Calculated properties

monoclinic Sc2TaNbO8 [P2] by MACE-MPA-0+D3(BJ) (machine-learned potential) -> mean atomic volume 11.8 Å³ per atom
Ta2WVS8 [Imm2], at 0.5 GPa by rev-vdW-DF2 -> mean atomic volume 18.3 Å³ per atom
NiGe [C2/m], +1% biaxial strain in the (001) plane by DFT (PBEsol) -> mean atomic volume 13.3 Å³ per atom [experimental value: unstrained NiGe (Pnma): volume 13.40 Å³/atom (diffraction)]
monoclinic CuNbS3 [C2/m] by DFT (r2SCAN) -> mean atomic volume 20.6 Å³ per atom
tetragonal Sr2RuMnO6 [I4/m] by DFT (r2SCAN) (remark: not the ground state; doubtful: the run may have ended in a false, metastable or unconverged electronic or spin state) -> mean atomic volume 11.6 Å³ per atom
trigonal Ge3SSe3Te2 [P3m1], -3.6% biaxial strain parallel to (0001) by r2SCAN+D3(BJ) -> mean atomic volume 23.0 Å³ per atom
tetragonal tungsten phosphide [I41md] by r2SCAN+SOC -> mean atomic volume 14.5 Å³ per atom [experimental value: WP (Pnma): volume 14.39 Å³/atom (diffraction)]
orthorhombic MoRu2Co [Cmcm] by DFT (PBEsol) -> mean atomic volume 12.9 Å³ per atom
monoclinic Hf2InTe4 [P2/m] by hybrid DFT (HSE06) -> mean atomic volume 33.9 Å³ per atom
rhombohedral Pb7S3SeTe3 [R3m] by DFT (r2SCAN) -> mean atomic volume 30.4 Å³ per atom
orthorhombic La2OsIrSi4 [Amm2] by OFR2 -> mean atomic volume 18.8 Å³ per atom
orthorhombic Sr2Y4Au4ZnAgIn6 [Imm2] by DFT (r2SCAN) -> mean atomic volume 23.7 Å³ per atom